{"formula": "monoclinic WSi₂O₆", "sg": "C2/c", "case": "substitutional niobium impurity at the tungsten site, site fraction 1/4", "xc": "DFT-HSE06", "theoretical widest gap near the Fermi level [eV]": 2.196}
{"formula": "monoclinic NiTa₂S₆ (nickel tantalum sulfide)", "sg": "C2/m", "case": "sheet, 2-layer stack", "xc": "HSE06+D3(BJ)", "remark": "doubtful", "theoretical band gap [eV]": 0.34}
{"formula": "monoclinic MoOCl₃", "sg": "C2", "xc": "SCAN0", "remark": "doubtful", "theoretical widest gap near the Fermi level [eV]": 2.803}
{"formula": "hexagonal Ti₄GaC₂S(11-20) slab", "sg": "P-6m2", "case": "film thickness 7.8 Å", "xc": "r²SCAN+D3(BJ)-ATM", "surface energy [J/m²]": 2.64}
{"formula": "hexagonal Cu₃Al intermetallic", "sg": "P6₃/mmc", "case": "(0001) slab, film thickness 8.4 Å", "xc": "DFT-r2SCAN", "surface energy [J/m²]": 1.49}
{"formula": "trigonal Mg₃Nb₆O₁₁ (magnesium niobium oxide)", "sg": "P-3m1", "case": "substitutional calcium impurity at the magnesium site (4-fold site), site fraction 1/6", "xc": "DFT-r2SCAN", "theoretical widest gap near the Fermi level [eV]": 0.500, "theoretical gap between filled and empty levels [eV]": 0.500}
{"formula": "tetragonal Al", "sg": "I4/mmm", "case": "gold on a lattice site, site fraction 1/36", "xc": "SevenNet-0 (machine-learned potential)", "substitution energy [eV]": -0.65}
{"formula": "hexagonal Pd₆InBi₂ intermetallic", "sg": "P-62m", "case": "(10-10) slab, film thickness 19.5 Å", "xc": "DFT-r2SCAN", "work function [eV]": 4.34}
{"formula": "monoclinic InGa₅P₂As₄", "sg": "Cm", "xc": "DFT-HSE06", "theoretical widest gap near the Fermi level [eV]": 1.391, "theoretical gap between filled and empty levels [eV]": 1.391}
{"formula": "MnPt4Fe2Co3", "sg": "P2/m", "xc": "PET-OMat-S (machine-learned potential)", "bulk modulus [GPa]": 135}
{"formula": "cubic Zn₂₆FeSe₂₇ (zinc iron selenide)", "sg": "F-43m", "xc": "PBEsol+DMFT", "largest lasting moment of a d shell in the paramagnet [μB]": 3.837, "largest instantaneous moment of a d shell [μB]": 3.864}
{"formula": "BaV3O8", "sg": "R-3", "xc": "AM05", "density of states within about 0.4 eV of the Fermi level [states/eV per atom]": 0.343, "spin polarisation near the Fermi level [%]": 87.89, "largest spin moment on one atom [μB]": 0.820}
{"formula": "GeC", "sg": "P2/m", "case": "neutral O interstitial, 32-atom cell", "xc": "optB88-vdW", "theoretical gap between filled and empty levels [eV]": 0.059}
{"formula": "rhombohedral Sc₄RhInGa₂ intermetallic", "sg": "R-3m", "case": "(11-20) slab, film thickness 9.5 Å", "xc": "r²SCAN+rVV10+SOC", "work function [eV]": 3.64}
{"formula": "monoclinic BaAg₂SnS₂Se₂", "sg": "C2", "case": "substitutional tellurium impurity at the selenium site, site fraction 1/8", "xc": "DFT-HSE06", "theoretical widest gap near the Fermi level [eV]": 1.196, "theoretical gap between filled and empty levels [eV]": 1.196}
{"formula": "orthorhombic CdHg₂S₃ (cadmium mercury sulfide)", "sg": "Imm2", "case": "(100) slab, film thickness 6.2 Å", "xc": "DFT-HSE06", "theoretical band gap [eV]": 1.98}
{"formula": "orthorhombic La₂GdAl₃F₁₈ (lanthanum gadolinium aluminum fluoride)", "sg": "Immm", "xc": "DFT-HSE06", "net moment [μB per atom]": 0.29}
{"formula": "tetragonal NbW₃ intermetallic", "sg": "P4₂/mmc", "case": "substitutional tin impurity at the niobium site, site fraction 1/8", "xc": "DFT-r2SCAN", "density of states within about 0.4 eV of the Fermi level [states/eV per atom]": 0.553}
{"formula": "CaNb3O6", "sg": "Immm", "case": "Zr substituting for Nb (6-fold site), 1 in 12", "xc": "r²SCAN+D3(BJ)-ATM", "density of states within about 0.4 eV of the Fermi level [states/eV per atom]": 0.306}
{"formula": "rhombohedral CaBi₂SnO₆ (calcium bismuth tin oxide)", "sg": "R3", "case": "substitutional titanium impurity at the tin site, site fraction 1/4", "xc": "DFT-HSE06", "theoretical widest gap near the Fermi level [eV]": 4.098, "theoretical gap between filled and empty levels [eV]": 4.098}
{"formula": "tetragonal SrPd₂GaSn intermetallic", "sg": "P4/nmm", "case": "(100) slab, film thickness 6.9 Å", "xc": "PET-MAD-S 1.6 (machine-learned potential)", "surface energy [J/m²]": 0.92}
{"formula": "monoclinic InAl₅As₅Sb", "sg": "Cm", "xc": "revTPSS", "theoretical widest gap near the Fermi level [eV]": 1.103, "theoretical gap between filled and empty levels [eV]": 1.103}
{"formula": "AlN", "sg": "F-43m", "case": "Co substituting for Al, 6.25% Co", "xc": "DD-RSH-CAM", "theoretical gap between filled and empty levels [eV]": 2.948, "net spin moment of the cell [μB]": 4, "largest spin moment on one atom [μB]": 3.225}
{"formula": "Nb5Au", "sg": "Cmmm", "xc": "DFT-r2SCAN", "lattice constant a [Å]": 4.660, "lattice constant b [Å]": 13.47, "lattice constant c [Å]": 3.390, "density [g/cm³]": 10.32, "mean distance to the nearest neighbour [Å]": 2.797, "shortest distance between two atoms [Å]": 2.770}
{"formula": "YbF3", "sg": "Pnma", "case": "Br substituting for F (2-fold site), 1 in 24", "xc": "HSEsol", "remark": "doubtful: the result may owe much to the strain of another method's geometry; 4f levels left out", "theoretical widest gap near the Fermi level [eV]": 6.065, "theoretical gap between filled and empty levels [eV]": 6.065}
{"formula": "tetragonal SrGeN₂", "sg": "I-42d", "case": "neutral germanium vacancy, 32-site supercell, all Δμ = 0 relative to the elemental phases", "xc": "DFT-r2SCAN", "defect formation energy [eV]": 7.63}
{"formula": "orthorhombic LaNbO₄ (lanthanum niobium oxide)", "sg": "Cmc2₁", "case": "(010) slab, film thickness 14.6 Å", "xc": "HSEsol", "theoretical smallest direct gap [eV]": 4.571, "experiment": "LaNbO4 (C2/c): optical gap 4.35 eV (from a fit that allows for excitons, at an unstated temperature, by diffuse reflectance, on a powder)"}
{"formula": "monoclinic Ag₄GaSn intermetallic", "sg": "C2/m", "case": "neutral silver vacancy (next to 7 Ag, 1 Ga and 4 Sn), 24-atom host supercell", "xc": "DFT (LDA)", "density of states within about 0.4 eV of the Fermi level [states/eV per atom]": 0.290}
{"formula": "tetragonal La₂AuGe (lanthanum gold germanide)", "sg": "P4/mmm", "case": "(110) slab, film thickness 5.1 Å", "xc": "BLYP", "work function [eV]": 2.21}
{"formula": "tetragonal Sr₂Ag₃AlSn₄ intermetallic", "sg": "P-4m2", "case": "neutral tin vacancy (site 3 of 3), 30-site supercell, all Δμ = 0 relative to the elemental phases", "xc": "r²SCAN+rVV10+SOC", "remark": "doubtful: it includes the strain energy of another functional's geometry", "defect formation energy [eV]": 1.75}
{"formula": "monoclinic SnPt₃S₄Se₄", "sg": "Cm", "case": "neutral platinum vacancy (next to 3 S and 3 Se), 36-site supercell, all Δμ = 0 relative to the elemental phases", "xc": "TM", "remark": "doubtful: it includes the strain energy of another functional's geometry", "defect formation energy [eV]": 2.96}
{"formula": "Hf₂Zr₃S₇Se₃", "case": "substitutional titanium impurity at the hafnium site (next to 2 S and 4 Se) in a sheet, site fraction 1/4", "xc": "DFT-PBEsol", "remark": "doubtful: it relaxed to a cell whose proportions differ from the given one's by over 8%", "ionization potential [eV]": 5.84}